Calculated properties

| formula | symmetry | system | theory | result | observed |
|---|---|---|---|---|---|
| L12 YPt3 | - | - | r²SCAN | G 76 GPa; Young's modulus 201 GPa | - |
| PdO2 | Pnnm | - | r²SCAN | net spin moment 0.00 μ_B/atom | - |
| ordered Cs0.5Rb0.5TeOF5 | No. 1 | - | r²SCAN | cell volume per atom 17.4 Å³ per atom | - |
| PtSiS | P213 | - | HSE06 | computed band-gap energy 1.97 eV | - |
| AlTi3O6 | No. 148 | - | HSE06 | computed band-gap energy 2.20 eV | - |
| BiMgSbO6 | No. 113 | (110) slab | r2SCAN+rVV10 | depth of the conduction band minimum below the vacuum level in semilocal DFT 7.29 eV; ionization potential (semilocal DFT) 7.92 eV | - |
| Ba2MgSnTe4 | P2/m | - | r²SCAN | G 19 GPa; Young's modulus 49 GPa | - |
| Sn(SeO4)2 (tin(IV) selenate) | No. 147 | (10-10) slab | r2SCAN+rVV10 | ionization potential (semilocal DFT) 9.34 eV; depth of the conduction band minimum below the vacuum level in semilocal DFT 6.52 eV | - |
| YGe | No. 62 | - | r²SCAN | mean E_vac for a set of vacancies 1.92 eV | - |
| WB6O12 | R-3 | - | r²SCAN | bulk modulus B_0 16 GPa | - |
| LaLu3Cr6O24 | No. 2 | - | r²SCAN | cell volume per atom 13.9 Å³ per atom | - |
| Be3Al2Si6O18 (beryllium aluminum silicate) | No. 192 | - | HSE06 | computed band-gap energy 7.24 eV | band gap = 8.9 eV (single crystal, 300 K, estimate from VUV reflection and luminescence excitation spectra) |